Sc2AlInN4 [Pmm2]
functional: LDA
mean bond length at the Al site for 6-fold coordination: 2.153 Å

In2SbAs [P-4m2]
functional: LAK
highest phonon frequency at q = 0 for the cell used in the calculation: 188.8 cm-1
mixing energy relative to InAs and InSb in the F-43m structure: 28.14 meV atom⁻¹

NaBiSSe [R3m, rhombohedral], (11-20) surface plane, 4.1 Å thick
functional: PBE
calculated minimum vertical band gap: 2.351 eV

Ag2NiSn [P4/nmm, tetragonal], (100) surface plane, 6.2 Å thick
functional: PBEsol
calculated band gap Eg: 0.00 eV

Na2ZnHfO4 [C2/m], La substituting for Hf, 16.7% La
functional: PBEsol
remark: doubtful
net spin magnetisation per cell: 0.324 μ_B
largest local magnetic moment (spin contribution): 0.049 μ_B

FeB-type lanthanum monosilicide
functional: r2SCAN
unit-cell parameter a: 8.498 Å
b: 4.012 Å
lattice parameter c: 6.071 Å
experiment: a = 8.38, b = 3.99, c = 6.02 Å (diffraction, on the paper's own axes)

yttrium tantalate (YTaO4) [P21, monoclinic]
functional: PBE
mean atomic volume: 12.2 Å3/atom
experiment: YTaO4 (P2/c): volume 12.22 Å³/atom (diffraction)

Te5Se [C2, monoclinic], (100) surface plane, 5.9 Å thick
functional: PBEsol
avg. NN distance rNN: 2.901 Å
height difference between the highest and lowest nuclei in the film: 3.342 Å
min. internuclear distance: 2.862 Å

CuAl7 [C2/m, monoclinic], neutral vacant aluminum site (site 4 of 4), supercell size: 32 atoms, chemical potential limit: Al-rich
functional: optB88-vdW
remark: doubtful: it includes the strain energy of another functional's geometry
defect formation energy: 0.28 eV

ordered W0.5Mo0.5S2 [Pmmn, orthorhombic], sheet, thickness 1 layer
functional: r2SCAN+rVV10
remark: doubtful
hole eff. mass (directional harmonic avg.): 2.777 m0

TiNiSi4 [R-3m]
functional: vdW-DF-cx
calculated band gap Eg: 0.00 eV

CdCl2-type cobalt(II) chloride, sheet, 2-layer-thick film
functional: rev-vdW-DF2
E_vac − E_CBM: 6.27 eV

CuSnO2 [P4mm], sheet, 2 layers
functional: PBE+U
remark: doubtful
vacuum work function: 4.86 eV

MoTe4Br [P-1, triclinic], sheet, thickness 1 layer
functional: HSE06
calculated band gap Eg: 1.62 eV

Pd2Ni3 [C2/m, monoclinic], (001) surface plane, 16.4 Å thick
functional: PBE
avg. NN distance rNN: 2.509 Å
height difference between the highest and lowest nuclei in the film: 14.83 Å
min. internuclear distance: 2.435 Å

β-Si3N4 [P63/m], O substituting for N (site 2 of 2), 4.17% O
functional: r2SCAN+rVV10
calculated widest gap in the density of states around EF: 4.848 eV
calculated energy gap between occupied and unoccupied states: 0.000 eV
experiment: undoped Si3N4 (amorphous): band gap 5.0 eV (298 K)